1. LiSr2AuO4 in P4/mmm, No. 123, (001) biaxial strain, ε_∥ = +2%, ε_⊥ = 0: HSE06 computed direct gap E_g,dir 2.954 eV, reciprocal of the direction-averaged inverse hole effective mass 1.390 m_0, strain-induced change in total energy 9.175 meV atom⁻¹, half-trace of the in-plane stress tensor (compression negative) 5.351 GPa
2. HfCo5 in F-43m: LAK net magnetization 1.38 μ_B/atom
3. Pd5Mg in P-62m, No. 189: r²SCAN average volume per atom 15.1 Å³ per atom
4. MgPb2Sn2Se5 in R3m: PET-OMAD-S (machine-learned potential) elastic tensor component C44 40.10 GPa, ν_H 0.296, speed of sound (longitudinal, polycrystalline) 3.505 km/s, shear sound speed (polycrystalline) 1.888 km/s, Debye temperature (elastic) 211.9 K
5. Ti2BAs in Cmcm, No. 63: r²SCAN crystallographic density D_x 5.259 g/cm3, mean nearest-neighbor separation 2.321 Å, length of lattice vector a 3.434 Å, b-axis lattice constant 20.75 Å, unit-cell edge length c 3.217 Å, mean first-shell distance ⟨R⟩ for the Ti site 2.513 Å
6. Pd3Pt3Si8 in P2/m, No. 10: r²SCAN average volume per atom 15.9 Å³ per atom
7. SrCd2Bi2 in P-3m1, No. 164: PBEsol elastic tensor component C33 55.56 GPa, elastic tensor component C44 6.38 GPa, ν_H 0.354, speed of sound (longitudinal, polycrystalline) 2.644 km/s, shear sound speed (polycrystalline) 1.257 km/s, Debye temperature (elastic) 133.2 K
8. Hf3Ge4 in Cmcm: MACE-MPA-0 (machine-learned potential) (remark: without LO-TO splitting) maximum zone-center phonon frequency (no LO-TO splitting) 227 cm-1
9. Ti4CdSb in P-6m2, No. 187: SevenNet-l3i5 (machine-learned potential) K_0 121 GPa
10. RbKNaSb in P-3m1, No. 164: PBEsol elastic tensor component C13 6.73 GPa, elastic tensor component C33 23.99 GPa, elastic tensor component C44 7.86 GPa, ν_H 0.233, speed of sound (longitudinal, polycrystalline) 3.026 km/s, shear sound speed (polycrystalline) 1.785 km/s
11. Sc4ZrTaCo6 in I4/mmm, No. 139: r²SCAN length of lattice vector a 4.441 Å, unit-cell edge length c 18.94 Å, crystallographic density D_x 7.163 g/cm3, mean nearest-neighbor separation 2.683 Å
12. C6H4FNO2 in P-1, at 1.5 GPa: HSE06+D3 electron band mass 1.99 m_0
13. TaW2 in P6_3/mmc, No. 194: MACE-MPA-0 (machine-learned potential) formation enthalpy 0.06 eV atom⁻¹
14. Ti3Pt2Ni in P2_1/m, No. 11: r²SCAN (remark: doubtful: it relaxed to a cell whose proportions differ from the given one's by over 8%) formation enthalpy -0.81 eV atom⁻¹
15. Nb2Pd in P4/nmm: HSE06 computed energy gap 0.00 eV
16. RhTeBr in R3m: rVV10 reciprocal of the direction-averaged inverse hole effective mass 0.910 m_0
17. In2Au4SbBi in Cmme, No. 67: PBEsol formation enthalpy -0.07 eV atom⁻¹
18. La4InSbSe2 in P2/m, No. 10: SevenNet-l3i5 (machine-learned potential) lowest q = 0 optical phonon frequency ν_opt (minus sign if imaginary) 50.59 cm-1
19. USiS in P4/nmm, No. 129, (001) biaxial strain, ε_∥ = +2.4%, ε_⊥ = 0: r²SCAN average DOS within approximately ±0.2 eV of the Fermi level 0.979 states/eV per atom, spin polarization near the Fermi level 83.90 %, max. atomic spin moment m_s 2.274 Bohr magnetons
20. YCoRuGe2 in I-4m2, No. 119: LAK (remark: doubtful: it includes the strain energy of another functional's geometry) formation enthalpy -0.54 eV atom⁻¹
21. MoCu3 in P6_3/mmc, No. 194: optB88-vdW computed energy gap 0.00 eV
22. FePd5Sb in P4/mmm, No. 123: PBEsol average DOS within approximately ±0.4 eV of the Fermi level 0.543 states/eV per atom, G_VRH 65.87 GPa, Hill-averaged Young's modulus 174.9 GPa, elastic tensor component C11 226.3 GPa, elastic tensor component C12 128.7 GPa, elastic tensor component C13 146.0 GPa
23. InGaAs2 in P3m1, No. 156, at the lattice parameters of InGaSb2: PET-OMat-S (machine-learned potential) lowest q = 0 optical phonon frequency ν_opt (minus sign if imaginary) 53.46 cm-1
24. CoCu2Ni2 in I4mm, No. 107: r²SCAN average DOS within approximately ±0.2 eV of the Fermi level 0.818 states/eV per atom, spin polarization near the Fermi level -52.13 %, max. atomic spin moment m_s 1.921 Bohr magnetons
25. rock-salt hafnium nitride in Fm-3m, No. 225: revTPSS average DOS within approximately ±0.2 eV of the Fermi level 0.302 states/eV per atom, mean Fermi velocity ⟨v_F⟩ 10.90 10⁵ m/s
26. Rb2K2AuBr2Cl in P2/m, No. 10, (001)-plane biaxial strain: +1.2%: HSE06 computed direct gap E_g,dir 3.755 eV, strain-induced change in total energy 0.547 meV atom⁻¹, half-trace of the in-plane stress tensor (compression negative) 0.213 GPa
27. C8H18N2Te4 in C2/m: DD-RSH-CAM computed energy gap 2.23 eV
28. chromium in Im-3m, No. 229, (001)-plane biaxial strain: +1%: PET-MAD-S 1.6 (machine-learned potential) average volume per atom 11.7 Å³ per atom [experiment: unstrained Cr (Im-3m): volume 11.99 Å³/atom (diffraction)]
29. WCl6 in P-31m: GW (G0W0@HSE06) computed direct gap E_g,dir 3.530 eV
30. MgAuSb in F-43m, No. 216, (001)-plane biaxial strain: +2%: PBEsol average DOS within approximately ±0.2 eV of the Fermi level 0.182 states/eV per atom, mean Fermi velocity ⟨v_F⟩ 6.977 10⁵ m/s, strain-induced change in total energy 4.469 meV atom⁻¹, half-trace of the in-plane stress tensor (compression negative) 1.604 GPa
31. Ca2Pd2Ag in C2/c, No. 15: r²SCAN average volume per atom 21.7 Å³ per atom
32. RbAlSe2O8 in P-3m1, at 16 GPa: PBEsol (remark: doubtful) reciprocal of the direction-averaged inverse hole effective mass 2.105 m_0